Benchmark for Na2Ni(C5O5)2·6H2O (P-1)

Volume: calculated: r²SCAN+U+rVV10 9.82 Å³/atom | lab: 10.29 Å³/atom (295 K, diffraction)